Simulation summary

We ran r2SCAN on FeSi2 in Cmce, No. 64 ((100) biaxial strain, ε∥ = +3%, ε⊥ = 0) and found that its directionally averaged hole effective mass (harmonic mean) is 0.256 m0, its E_strain is 33.36 meV per atom and its average of the two in-plane principal stresses (tension taken as positive) is 13.53 GPa. Experimentally, unstrained FeSi2 (Cmce) has a hole mass of 0.9 m_e (multi-band fit to Udono's measured conductivity).

We ran revTPSS on Mg4SSe2Te in C222, No. 21 (uniaxially strained by +1.6% along [001]) and found that its directionally averaged hole effective mass (harmonic mean) is 1.421 m0.

When C6H11NO2 in P-1, No. 2 (uniaxially strained by +1% along [010]) is calculated with rVV10 (remark: doubtful: a label or description may not fit the structure that was computed), the directionally averaged hole effective mass (harmonic mean) is 7.773 m0 and the applied uniaxial stress (σ > 0 for tension) is 0.119 GPa.

When BaAl2Hf2O8 in P-3, No. 147 (in the BaAl2Ti2O8 lattice) is calculated with LDA+U, the directionally averaged hole effective mass (harmonic mean) is 4.022 m0.